When NaScO2 (space group No. 141) is calculated with r2SCAN meta-GGA, the volume is 11.3 Å³/atom. In the lab, NaScO2 (R-3m) shows a volume of 11.77 Å³/atom (diffraction).
When TiRe (B2) under conditions of rhenium richness 0.2 is calculated with PBE surface energies in the Wulff construction, the share of the leading facets is 91.8 %.
We ran r2SCAN+rVV10 on OsTeS (space group P213) and found that its net moment is 0.00 μB/atom.
We ran r2SCAN meta-GGA on Re5Ga4Si6 (space group P4/n) and found that its net moment is 0.00 μB/atom.
When Sc2PdSi (space group Pmmn) is calculated with r2SCAN meta-GGA, the surface energy of the lowest termination of the easiest face is 1.13 J/m².
When Cu6Ga4S9 (space group No. 8) is calculated with r2SCAN meta-GGA, the energy of formation is -0.59 eV/atom.
We ran HSE06 hybrid DFT on InAlS3 (space group No. 160) and found that its volume is 23.3 Å³/atom.
When the (102) face of BeGa2Te4 (space group No. 82) (against: TiO2) is calculated with r2SCAN+rVV10, the semilocal ionisation energy is 5.37 eV and the semilocal electron affinity is 4.21 eV.